| compound | symmetry | method | result | lab value |
|---|---|---|---|---|
| Ti3N | Imma | DFT (r2SCAN) | net spin moment 0.00 μ_B/atom | - |
| Sc3In5Sn4 | Pmmm | DFT (r2SCAN) | modulus of rigidity 23 GPa; Young's modulus E 63 GPa | - |
| ScCuC | Pnma | DFT (r2SCAN) | E_form -0.19 eV per atom | - |
| LiCaAs | Pnma | hybrid DFT (HSE06) | calculated direct gap Eg^dir 1.84 eV | - |
| chromium(II) fluoride (CrF2) | P21/c | PBE0 | net spin moment 0.00 μ_B/atom | - |
| Rb3Pt4Tl3 | Cmmm | DFT (r2SCAN) | bulk modulus B0 46 GPa | - |
| Sr4HgCdSn2 | R-3m | DFT (r2SCAN) | net spin moment 0.00 μ_B/atom | - |
| potassium hexafluorovanadate(V) (KVF6) | P-31c | DFT (r2SCAN) | V/N 16.1 A^3/atom | - |
| Mn3Cr2S6 | C2/m | r2SCAN+rVV10 | density ρ 4.05 g/cm3; energy above the lowest-energy combination of other phases 59 meV per atom; cohesive energy Ec 4.35 eV per atom | - |
| Ba2MnTeO6 | Fm-3m | r2SCAN+U | V/N 13.9 A^3/atom | volume 13.91 Å³/atom (diffraction) |
| Sr3Cu2Fe2O5S2 | I4/mmm | DFT (r2SCAN) | density ρ 5.32 g/cm3; energy above the lowest-energy combination of other phases -18 meV per atom; cohesive energy Ec 5.01 eV per atom | - |
| cadmium tetraphosphide (CdP4) | P21/c | DD-r2SCANH with spin-orbit coupling | calculated energy gap 1.02 eV | band gap 0.91 eV |
| Rb3CrS4 | Ccc2 | DFT (r2SCAN) | density ρ 2.90 g/cm3; cohesive energy Ec 3.31 eV per atom | - |
| W2FeB2 | P4/mbm | PBEsol with spin-orbit coupling, self-consistent | magnetic anisotropy constant K (PBEsol, self-consistent) -3.06 MJ/m³; self-consistent PBEsol magnetocrystalline anisotropy energy per magnetic atom -1.005 meV | - |
| CsNiO2 | C2/c | r2SCAN+U | V/N 22.1 A^3/atom | - |
| Ra2ScNbO6 | Cmm2 | hybrid DFT (HSE06) | calculated direct gap Eg^dir 3.89 eV | - |